First-principles data

rhombohedral Al5NAs4 (R3m, #160) by PBEsol+D3(BJ) → cell volume per atom 20.0 Å3/atom
hexagonal PbGaTi6 (P-6m2, #187), +3% uniaxial deformation along [11-20] by PBE → cell volume per atom 17.7 Å3/atom
orthorhombic AlGa2BP4 (Pmm2, #25) by r2SCAN+D3(BJ) → cell volume per atom 21.6 Å3/atom
Li3ScF2Cl4 (I4/mmm) by PBE → cell volume per atom 25.5 Å3/atom
rhombohedral ordered Ga0.25Al0.75As0.75Sb0.25 (R3m, #160) by GFN1-xTB (tight binding) → cell volume per atom 23.2 Å3/atom
ZrSi2O6 (C2) by LDA → cell volume per atom 13.4 Å3/atom
tetragonal TaK3O8 (I-42m, #121), under biaxial strain of -0.8% in the (001) plane by r2SCAN → cell volume per atom 14.8 Å3/atom
4H-SiC, under biaxial strain of +0.75% in the (0001) plane by PBE → cell volume per atom 10.6 Å3/atom; vs lab value: unstrained SiC (R3m): volume 10.36 Å³/atom (diffraction)
orthorhombic Ge3C2 (Imm2, #44), at a pressure of 4 GPa by rev-vdW-DF2 → cell volume per atom 13.6 Å3/atom
cubic GeS2 (Pa-3, #205) by PET-MAD-S 1.6 (machine-learned potential) → cell volume per atom 18.0 Å3/atom; vs lab value: GeS2 (I-42d): volume 22.88 Å³/atom (diffraction)
rhombohedral Cu3Ni (R-3m, #166) by PET-OMAD-S (machine-learned potential) → cell volume per atom 11.0 Å3/atom
Fe5Ni3 (C222) by EAM (force field) (remark: doubtful: it relaxed to a cell whose proportions differ from the given one's by over 8%) → cell volume per atom 10.9 Å3/atom